HfNbWC3 (P3m1, No. 156)
functional: MACE-MPA-0 (machine-learned potential)
remark: without LO-TO splitting
ω_max(Γ): 607 cm-1

Li9P2N (R-3m, No. 166), +1.5% (10-10) biaxial strain
functional: DFT-PBEsol
remark: without LO-TO splitting
ω_max(Γ): 636 cm-1

gallium nitride, at the lattice parameters of AlN
functional: DFT-PBE
remark: without LO-TO splitting
ω_max(Γ): 747 cm-1
experimental value: unstrained GaN (P63mc): highest zone-centre phonon = 692 cm⁻¹ (300 K, inelastic x-ray scattering)

HfZrO4 (Cmmm), +0.5% biaxial strain in the (001) plane
functional: DFT-PBE
remark: without LO-TO splitting
ω_max(Γ): 755 cm-1

bismuth telluride (R-3m, No. 166), +2.4% (0001) biaxial strain
functional: PBE+D3(BJ)
remark: without LO-TO splitting
ω_max(Γ): 134 cm-1
experimental value: unstrained Bi2Te3 (R-3m): highest zone-centre phonon = 134 cm⁻¹ (single crystal, 298 K, A1g Raman mode, bulk, Raman spectroscopy)

CaSb2O6 (P-31m), on the lattice of PbSb2O6
functional: DFT-PBEsol
remark: without LO-TO splitting
ω_max(Γ): 613 cm-1

CdBe4SSe4 (Imm2, No. 44)
functional: DFT-PBEsol
remark: without LO-TO splitting
ω_max(Γ): 589 cm-1

MoSSe (P-6m2, No. 187)
functional: PBE+D3(BJ)
remark: without LO-TO splitting
ω_max(Γ): 455 cm-1
experimental value: MoSSe (P3m1): highest zone-centre phonon = 442 cm⁻¹ (film, 1 layer, 10 K, Raman)

Mg4TeO7 (F-43m, No. 216)
functional: MACE-MPA-0 (machine-learned potential)
remark: without LO-TO splitting
ω_max(Γ): 664 cm-1

ordered AlSe0.75S0.25 (P3m1, No. 156)
functional: PBE+D3(BJ)
remark: without LO-TO splitting
ω_max(Γ): 471 cm-1

ordered Sc0.5Al0.5N (P4/mmm, No. 123), +0.8% (110) biaxial strain
functional: DFT-PBE
remark: without LO-TO splitting
ω_max(Γ): 599 cm-1

tin nitride (I-43d, No. 220)
functional: SevenNet-l3i5 (machine-learned potential)
remark: without LO-TO splitting
ω_max(Γ): 669 cm-1

zincblende aluminum phosphide (F-43m, No. 216), -3% (110) biaxial strain
functional: GFN1-xTB (tight binding)
remark: without LO-TO splitting
ω_max(Γ): 407 cm-1
experimental value: unstrained AlP (zincblende, F-43m): zone-centre TO phonon = 54.5 meV

Cd3SSe2 (Imm2)
functional: DFT-PBE
remark: without LO-TO splitting
ω_max(Γ): 253 cm-1

SiZrO4 (I-4m2, No. 119), -3.6% (001) biaxial strain
functional: SevenNet-l3i5 (machine-learned potential)
remark: without LO-TO splitting
ω_max(Γ): 813 cm-1
experimental value: unstrained SiZrO4 (zircon, tetragonal, I41/amd): highest zone-centre phonon = 1008 cm⁻¹ (Raman spectroscopy)

In4AlN2Sb3 (R3m, No. 160)
functional: PET-MAD-S 1.6 (machine-learned potential)
remark: without LO-TO splitting
ω_max(Γ): 523 cm-1

yttrium tantalate (P-4m2, No. 115)
functional: SevenNet-l3i5 (machine-learned potential)
remark: without LO-TO splitting
ω_max(Γ): 653 cm-1
experimental value: YTaO4 (M fergusonite (monoclinic)): highest zone-centre phonon = 825 cm⁻¹ (Raman-active modes only, Raman spectroscopy)

ordered In0.75Ga0.25Te (P3m1, No. 156)
functional: PET-OMAD-S+D3(BJ) (machine-learned potential)
remark: without LO-TO splitting
ω_max(Γ): 245 cm-1

ordered Hg0.5Zn0.5Se (P3m1, No. 156)
functional: DFT-PBEsol
remark: without LO-TO splitting
ω_max(Γ): 207 cm-1

CsLuS2 (R-3m)
functional: DFT-PBE
remark: without LO-TO splitting
ω_max(Γ): 270 cm-1

Sn3Si2 (Cm)
functional: SevenNet-0 (machine-learned potential)
remark: without LO-TO splitting
ω_max(Γ): 419 cm-1

Zr4Mo2CN (P-3m1, No. 164)
functional: PET-MAD-S 1.6 (machine-learned potential)
remark: without LO-TO splitting
ω_max(Γ): 553 cm-1

cubic cobalt monogermanide, under 15 GPa
functional: DFT-r2SCAN
remark: without LO-TO splitting
ω_max(Γ): 335 cm-1

ordered W0.5Mo0.5Se2 (Pmmn, No. 59), +1% [010] uniaxial strain, lateral dimensions fixed
functional: PBE+D3(BJ)
remark: without LO-TO splitting
ω_max(Γ): 338 cm-1